First-principles data

Calculations on NiPS3 (space group C2/m, No. 12) with optB88-vdW yield a largest spin moment on one atom of 1.056 μB. In the lab, NiPS3 (C2/m) shows an ordered moment of 1.05 μB (monoclinic layered honeycomb, for Ni, quoted from earlier experiment). With DFT (r2SCAN), we obtain for LaGa2 (space group P6/mmm) a lowest optical phonon at the zone centre (negative if imaginary) of 54.55 cm⁻¹. Calculations on Li4NCl (space group R-3m) with WC yield a calculated band gap of 1.70 eV. Calculations on Zn2SnGeO6 (space group R3, No. 146) with AM05 yield a calculated smallest direct gap of 1.477 eV. Calculations on Pd8Ge3Si5 (space group Cm, No. 8) with DFT (PBEsol) yield an energy of formation of -0.57 eV per atom. With DFT (PBE), we obtain for BC2N (space group Pmm2) (-2.25% biaxial strain in the (100) plane) (remark: without LO-TO splitting) a top optical phonon of 1286 cm⁻¹. Calculations on W3CrCu2B (space group Fd-3m, No. 227) with DFT (PBE) yield an energy of formation of 0.13 eV per atom. With hybrid DFT (HSE06), we obtain for layered perovskite Li2La2Ti3O10 a calculated band gap of 3.63 eV. Measurements on it find a band gap of 3.64 eV (powder). Calculations on GdLaRu4Si4 (space group Cmmm, No. 65) with DFT (PBE) yield a calculated band gap of 0.00 eV. Calculations on L12 ZnPt3 with AM05 yield an energy of formation of -0.32 eV per atom. Calculations on Ga4AlP2As3 (space group R3m, No. 160) (-2.25% equibiaxial strain in (0001), other strain components zero) with PET-OMat-S+D3(BJ) (machine-learned potential) yield an energy relative to the unstrained cell of 13.18 meV/atom and a mean in-plane stress, positive in tension of -4.532 GPa. With PET-OMat-S (machine-learned potential), we obtain for Mg5S4Te (space group I-4m2, No. 119) (remark: without LO-TO splitting) a top optical phonon of 379 cm⁻¹. Calculations on CuZnS2 (space group C2/m, No. 12) with PW91 yield a volume of 17.2 Å³ per atom. Calculations on Sr2TiNbO6 (space group P4/mmm) (-0.8% biaxial strain in the (110) plane) with DFT (PBEsol) yield a volume of 12.3 Å³ per atom. With rev-vdW-DF2, we obtain for GaAl2BN4 (space group Pmm2, No. 25) a mean electron mass of 0.34 electron masses. With GFN1-xTB (tight binding), we obtain for In2PAs (space group P-4m2) (at 1 GPa) a lowest optical phonon at the zone centre (negative if imaginary) of 25.47 cm⁻¹.